First-principles data

PBEsol gives the hafnium titanium oxide HfTi₃O₈ (C222, no. 21) (external pressure of 12 GPa) an a-axis lattice constant of 5.367 Å, a unit-cell edge length b of 9.422 Å, a cell parameter along the c axis of 5.377 Å, a D_calc of 5.497 g/cm³, an average nearest-neighbor distance of 1.912 Å and a distance from oxygen to the closest atom in its first coordination shell of 1.882 Å. PBE predicts that MnZrO3 (R3c) (remark: doubtful) has an orientationally averaged effective hole mass (harmonic average) of 6.731 m₀. PBEsol gives Cu₆SeS₅ (P3m1, no. 156) (+1.5% shear deformation between [0001] and [1-100]) a density of states N(E) averaged over approximately EF ± 0.4 eV of 0.307 states/eV per atom, an E_strain of 0.124 meV/atom and a τ_shear of 0.171 GPa. PET-OMAD-S (machine-learned potential) gives the molybdenum indium selenide Mo₃InSe₃ (P6₃/m, no. 176) a cell volume per atom of 21.3 Å^3/atom. PBE predicts that the scandium indium gallium oxide Sc₂InGaO₆ (Cm, no. 8) (+1.5% uniaxial strain parallel to [010]) has an E_strain of 1.607 meV/atom and a uniaxial stress σ (positive in tension) of 2.765 GPa. PET-OMAD-S (machine-learned potential) predicts that MgSiN₂ (magnesium silicon nitride) (P3m1, no. 156) has a wavenumber of the lowest-lying optical phonon at the Brillouin zone centre (negative if imaginary) of 189.5 cm-1. LDA gives Li2PdH4 (I4/mmm) an orientationally averaged effective hole mass (harmonic average) of 1.094 m₀. PBEsol predicts that Cs4TiSnCl12 (P4/mmm) (at 0.5 GPa) has a cell volume per atom of 28.9 Å^3/atom. r2SCAN predicts that the lanthanum titanium aluminum oxide La₃TiAl₂O₉ (Cmmm, no. 65) (+0.8% (001) biaxial strain) has a density of states N(E) averaged over approximately EF ± 0.4 eV of 0.192 states/eV per atom, a spin polarization near the Fermi level of 65.84 %, a largest single-site spin moment (m_max) of 0.711 μ_B, an E_strain of 1.490 meV/atom and a direction-averaged in-plane stress σip (positive for tension) of 2.668 GPa. PBE predicts that PtMn3 (Pm-3m) (remark: not the ground state) has a D_calc of 12.37 g/cm³, an average nearest-neighbor distance of 2.575 Å, an a-axis lattice constant of 3.642 Å and a mean distance d_avg of the 12 nearest atoms from the Mn site of 2.575 Å. In the lab, it shows a = 3.834 Å (γ', ordered Cu3Au type). PBE predicts that the zirconium titanium tantalum nitride ZrTiTaN₃ (P3m1, no. 156) has an E_form of -1.45 eV atom⁻¹. GFN1-xTB (tight binding) gives Sn (tin) (Pm-3m, no. 221) (external pressure of 4 GPa) a cell volume per atom of 23.4 Å^3/atom. Measurements on Sn (I41/amd) at ambient pressure find a volume of 27.06 Å³/atom (298 K, diffraction).